DFT results

At the PET-MAD-S 1.6 (machine-learned potential) level, HgMgSe2 (P3m1) (remark: without LO-TO splitting) shows a highest zone-center phonon of 272 cm⁻¹.
At the PET-MAD-S 1.6 (machine-learned potential) level, rhombohedral YNbC2 (R-3m, rhombohedral) (remark: without LO-TO splitting) shows a highest zone-center phonon of 630 cm⁻¹.
According to DFT (PBEsol), Mg2Si (Fm-3m) (remark: without LO-TO splitting) has a highest zone-center phonon of 281 cm⁻¹. When Mg2Si (Fm-3m) is measured, the highest zone-centre phonon is 266.9 cm⁻¹ (300 K, infrared-active TO mode).
According to GFN1-xTB (tight binding), trigonal InGa2P3 (P3m1, trigonal) (under biaxial strain of -1.2% in the (11-20) plane) (remark: without LO-TO splitting) has a highest zone-center phonon of 368 cm⁻¹.
At the SevenNet-0 (machine-learned potential) level, rhombohedral Ni4In7Sb (R3m, rhombohedral) (remark: without LO-TO splitting) shows a highest zone-center phonon of 171 cm⁻¹.
At the PBE+D3(BJ) level, monoclinic AlCl3 (C2/m, monoclinic) (under biaxial strain of +1% in the (001) plane) (remark: without LO-TO splitting) shows a highest zone-center phonon of 436 cm⁻¹.
According to DFT (PBEsol), WRuN2 (P3m1) (remark: without LO-TO splitting) has a highest zone-center phonon of 730 cm⁻¹.
According to PET-OMat-S (machine-learned potential), tetragonal TiMoRu2 (P4/mmm, tetragonal) (remark: without LO-TO splitting) has a highest zone-center phonon of 282 cm⁻¹.
According to DFT (PBEsol), orthorhombic TiSi (Cmmm, orthorhombic) (under biaxial strain of -1.2% in the (100) plane) (remark: without LO-TO splitting) has a highest zone-center phonon of 375 cm⁻¹.
According to SevenNet-l3i5 (machine-learned potential), Heusler VFe2Al (under biaxial strain of +1% in the (110) plane) (remark: without LO-TO splitting) has a highest zone-center phonon of 357 cm⁻¹.
According to DFT (PBE), cubic TiN (Fm-3m, cubic) (at the lattice parameters of HfN) (remark: without LO-TO splitting) has a highest zone-center phonon of 293 cm⁻¹.
According to MACE-MPA-0 (machine-learned potential), tetragonal Ni6SbSe2 (I4mm, tetragonal) (remark: without LO-TO splitting) has a highest zone-center phonon of 254 cm⁻¹.
According to PET-OMAD-S (machine-learned potential), trigonal MgCd3S2Se2 (P3m1, trigonal) (remark: without LO-TO splitting) has a highest zone-center phonon of 306 cm⁻¹.
According to r2SCAN+rVV10, alpha-cristobalite SiO2 (P41212) (at 6 GPa) (remark: without LO-TO splitting) has a highest zone-center phonon of 1155 cm⁻¹. Measurements on SiO2 (P41212) at ambient pressure find a highest zone-centre phonon of 1196 cm⁻¹ (powder, infrared spectroscopy).
At the PET-MAD-S 1.6 (machine-learned potential) level, trigonal InGaAlP3 (P3m1, trigonal) (remark: without LO-TO splitting) shows a highest zone-center phonon of 433 cm⁻¹.
At the DFT (PBE) level, V2GeO (Cmmm) (remark: without LO-TO splitting) shows a highest zone-center phonon of 564 cm⁻¹.